Calculated properties

According to MACE-MPA-0 (machine-learned potential), trigonal Mg3Si2GeN3P3 in P31m, trigonal has an elastic Debye temperature of 497.9 K.
According to DFT (LDA), phenacite-type germanium nitride(0001) surface (film 7.7 angstroms in thickness) has a surface energy of 2.40 J/m².
At the DFT-PBEsol level, Al2AsSb in R3m shows a lattice constant a of 4.183 Å and a lattice constant c of 20.54 Å.
At the MS2 level, the (100) surface of HfO2 in P42/nmc (5.3 Å film) shows an electron affinity of 2.00 eV. As measured, HfO2 (phase not stated) has an electron affinity of 2.5 eV.
According to DFT-PBEsol, monoclinic TeSe(1 0 0) surface in C2, monoclinic (film 22.3 angstroms in thickness) has an electron affinity of 4.85 eV.
According to DFT (LDA), Mn3Co2IrGe6 in Cmmm has a net moment of 0.39 μB per atom.
According to DFT (r2SCAN), a neutral Al interstitial in rhombohedral Sc2GaAlO6 in R3, rhombohedral (40-atom simulation cell) has a net spin moment of the cell of 0.988 μB and a largest spin moment on one atom of 0.249 μB.
According to MACE-MPA-0 (machine-learned potential), cubic diamond (carbon) has a shear modulus (Hill average) of 401.3 GPa, a Young's modulus (Hill average) of 876.9 GPa, an elastic constant C11 of 738.1 GPa, an elastic constant C12 of 169.2 GPa, an elastic constant C44 of 505.3 GPa and a Poisson's ratio (Hill average) of 0.093. Experimentally, C (Fd-3m) has a shear modulus of 535.7 GPa (295 K, Voigt-Reuss-Hill average of measured elastic constants), a Young's modulus of 1141 GPa (diamond, natural diamond), a C11 of 1076.4 GPa (cubic, 298 K), a C12 of 125 GPa (diamond, single crystal, 298 K, adiabatic), a C44 of 576.8 GPa (diamond structure) and a Poisson's ratio of 0.0691 (diamond, single crystal, average over directions).